Simulation summary

TlHg3O2 (Pmma)
functional: r²SCAN+rVV10
remark: doubtful: it includes the strain energy of another functional's geometry
formation energy: -0.1 eV/atom

Bi4PO4Br (C2/m)
functional: HSE06
computed band gap: 1.0 eV

Ga3InO6 (Cm)
functional: GW (G0W0@PBE)
computed smallest direct gap: 3.623 eV
experiment: In0.5Ga1.5O3 (alloy, monoclinic beta-Ga2O3 type (dominant), C2/m): band gap = 4.55 eV (film)

hcp La (P63/mmc), -2.4% uniaxial strain along [11-20]
functional: PBEsol
density of states within about 0.2 eV of the Fermi level: 1.796 states/eV per atom
mean Fermi velocity: 3.693 10⁵ m/s
energy relative to the unstrained cell: 1.624 meV/atom
uniaxial stress, positive in tension: -0.854 GPa

RbC8 (P6/mmm)
functional: PBE
computed band gap: 0.0 eV
experiment: RbC8 (phase not stated): band gap = 0 eV (a metal, no gap)

GeSi2O6 (C2), uniaxial strain ε = +2.4% along [001]
functional: HSE06@PBE
computed band gap: 6.7 eV

ThMnSe3 (Cmcm)
functional: PBEsol
remark: not the ground state
lattice constant a: 3.989 Å
lattice constant b: 12.30 Å
lattice constant c: 9.261 Å
density: 7.658 g/cm³
mean distance to the nearest neighbour: 2.669 Å
experiment: a = 4.03, b = 12.795, c = 9.288 Å (153 K, on the paper's own axes)

Sr2CrReO6 (Fm-3m), +2.4% biaxial strain in the (110) plane, other dimensions held
functional: SevenNet-0 (machine-learned potential)
energy relative to the unstrained cell: 12.95 meV/atom
mean in-plane stress, positive in tension: 6.664 GPa

InGaS2 (R3m)
functional: HSE06@PBE
computed band gap: 1.6 eV

RuNi2AgAl4 (P4/mmm)
functional: PET-OMat-S (machine-learned potential)
shear modulus (Hill average): 44.40 GPa
Young's modulus (Hill average): 121.3 GPa
elastic constant C11: 246.0 GPa
elastic constant C12: 70.02 GPa
elastic constant C13: 137.6 GPa
elastic constant C33: 171.2 GPa

TlPbBr3 (Pm-3m)
functional: PBE
remark: without LO-TO splitting
highest zone-center phonon: 87 cm-1

V2W3N5 (P-6m2), ε = +2.4% along [0001], all other strain components zero
functional: PBE
density of states within about 0.2 eV of the Fermi level: 0.382 states/eV per atom
energy relative to the unstrained cell: 12.38 meV/atom
uniaxial stress, positive in tension: 16.94 GPa